zircon-type LuPO₄ [I4₁/amd], under 8 GPa
functional: PBEsol+D3(BJ)
mean atomic volume: 11 A^3/atom
experimental value: LuPO4 (I41/amd) at ambient pressure: volume 11.45 Å³/atom (diffraction)

CdSc₂Se₄ [P4̄2m]
functional: PBEsol
mean atomic volume: 28 A^3/atom

Hf₂SnSb₃ [P4̄m2]
functional: BEEF-vdW
mean atomic volume: 24 A^3/atom

ordered Ga₀.₅Al₀.₅BN₂ [R3m], (0001) biaxial strain, ε = -0.5%
functional: PET-OMAD-S (machine-learned potential)
mean atomic volume: 8 A^3/atom

L10 VPt
functional: r²SCAN+SOC
mean atomic volume: 14 A^3/atom
experimental value: volume 14.08 Å³/atom (diffraction)

B2 RhGa [Pm3̄m]
functional: PET-OMat-S (machine-learned potential)
mean atomic volume: 14 A^3/atom
experimental value: volume 13.55 Å³/atom (diffraction)

InGaAl2N4 [C2/m]
functional: BEEF-vdW
mean atomic volume: 10 A^3/atom

ordered RbLi₂P₀.₅Sb₀.₅ [Pmm2]
functional: PBEsol
mean atomic volume: 26 A^3/atom

chalcopyrite MgSiN₂
functional: PET-OMAD-S (machine-learned potential)
mean atomic volume: 11 A^3/atom

ZrNbMoP₃ [R3]
functional: PBEsol
mean atomic volume: 16 A^3/atom

ordered Zn₀.₇₅Cd₀.₂₅Se [Amm2]
functional: PBEsol+D3
mean atomic volume: 25 A^3/atom

gamma′-Ni3Al [Pm-3m], -1% uniaxial strain along [001]
functional: vdW-DF2
mean atomic volume: 12 A^3/atom

Ga₄P₃N [Pm3̄m]
functional: MACE-MPA-0 (machine-learned potential)
mean atomic volume: 15 A^3/atom

K₂SrLa₃Ca₆ [I4mm]
functional: HSE06
mean atomic volume: 48 A^3/atom

TiTaZn₂ [P4/mmm]
functional: PBEsol
mean atomic volume: 15 A^3/atom

KRb2Cu3AsP [R3m]
functional: r2SCAN
mean atomic volume: 26 A^3/atom

Ni₆In₂N [Fm3̄m]
functional: AM05
mean atomic volume: 12 A^3/atom

2H delafossite YCuO₂
functional: PBEsol
mean atomic volume: 15 A^3/atom

NaRb2TlF6 [R-3], -0.75% biaxial strain in the (0001) plane
functional: TM
mean atomic volume: 17 A^3/atom

CsGaPH [P3m1]
functional: MS2
mean atomic volume: 23 A^3/atom

ZrTi₂PdO [I4/mcm]
functional: r2SCAN
mean atomic volume: 15 A^3/atom

MgV₂Te₄ [C2/m]
functional: SOGGA
mean atomic volume: 24 A^3/atom

ZrTiPd [Cmcm]
functional: r2SCAN
mean atomic volume: 18 A^3/atom

PbHfO3 [P21/m]
functional: r2SCAN
mean atomic volume: 15 A^3/atom
experimental value: PbHfO3 (Pbam): volume 13.97 Å³/atom (diffraction)

alpha-ThSi2-type LaGe₂ [I4₁/amd]
functional: PET-MAD-S 1.6 (machine-learned potential)
mean atomic volume: 24 A^3/atom

PdInAgCu [P4mm]
functional: r2SCAN
mean atomic volume: 16 A^3/atom

BaIrGe₂ [R3̄m]
functional: OFR2
mean atomic volume: 22 A^3/atom

MgZnCd₅Te₇ [Cm], under 1 GPa
functional: PET-OMAD-S (machine-learned potential)
mean atomic volume: 32 A^3/atom

CuIn [P6/mmm]
functional: SOGGA
mean atomic volume: 18 A^3/atom

rock-salt NaBr [Fm3̄m], under uniaxial strain of +2% in the [110] direction
functional: LDA
mean atomic volume: 25 A^3/atom
experimental value: unstrained NaBr (Fm-3m): volume 26.64 Å³/atom (diffraction)

Sc₄Bi₂AsTe [Cmmm]
functional: MS1
mean atomic volume: 25 A^3/atom

Si2Sb2Te5Se [P1]
functional: rVV10
mean atomic volume: 32 A^3/atom